Crystal; Space group; System; experiment; Functional; Remark; Result
BaSn; #63; -; a = 5.31, b = 12.485, c = 4.65 Å (on the paper's own axes); DFT (PBE); -; "lattice constant a 5.375 Å; lattice constant b 12.75 Å; lattice constant c 4.732 Å; density 5.242 g/cm³; mean distance to the nearest neighbour 3.340 Å; shortest distance between two atoms 3.012 Å"
HfZrO4; C2/m; sheet, 1 layer; -; rVV10; -; ionization energy 8.00 eV
CSi₄(010) slab; #12; 3.5-Å-thick slab; -; DFT (PBEsol); -; "mean distance to the nearest neighbour 1.922 Å; distance between the film's outermost nuclei 2.763 Å; shortest distance between two atoms 1.428 Å"
ZrTi₂C; #194; -; -; PET-OMAD-S (machine-learned potential); -; volume 15.2 Å³ per atom
ordered Ge₀.₇₅Si₀.₂₅; #115; -; -; DFT (PBEsol); -; "lattice constant a 3.973 Å; lattice constant c 5.618 Å"
ordered W₀.₅Mo₀.₅Si₂; #59; neutral interstitial B atom, simulation box of 24 atoms; -; DFT (PBE); -; density of states within about 0.4 eV of the Fermi level 0.237 states/eV per atom
Sr₃P₄(010) slab; #43; 4.3-Å-thick slab; -; DFT (PBEsol); -; surface energy 0.61 J/m²
HfNbN2; Pmma; -; -; DFT (PBE); -; density of states within about 0.4 eV of the Fermi level 0.404 states/eV per atom
ordered Ta₀.₂Nb₀.₈N; #38; substitutional Zr on the Nb site (site 1 of 4), 12.5% Zr-doped; -; DFT (PBEsol); -; density of states within about 0.4 eV of the Fermi level 0.221 states/eV per atom
ordered Zr₀.₅Hf₀.₂₅Ti₀.₂₅O₂; #1; -; -; DFT (r2SCAN); -; mean distance from Hf to its 5 nearest neighbours 2.070 Å
CoAgSn₂(100) slab; #31; 7.8-Å-thick slab; -; DFT (r2SCAN); -; density of states within about 0.2 eV of the Fermi level 0.608 states/eV per atom
cubic Rb₂SnI₆; -; -; volume = 43.36 Å³/atom (diffraction); DFT (LDA); -; volume 40.0 Å³ per atom
Mn₂Sb; #129; -; -; DFT (PBEsol); not the ground state; volume 15.4 Å³ per atom
orthorhombic Ta₃N₅(001) slab; -; 5.2-Å-thick slab; -; PBE0@PBE; -; computed smallest direct gap 2.591 eV
Hf₆C₅; #12; substitutional B on the C site (site 3 of 3), substituted fraction x = 1/15; -; DFT (r2SCAN); -; "lattice constant a 5.698 Å; lattice constant b 9.847 Å; lattice constant c 5.694 Å; mean distance from the doped site to its 6 nearest neighbours 2.334 Å; change in volume per atom 0.742 %"
Hf₃S₄Se₂; #12; 2D form, 2-layer; -; HSE06@PBE; -; ionization energy 6.34 eV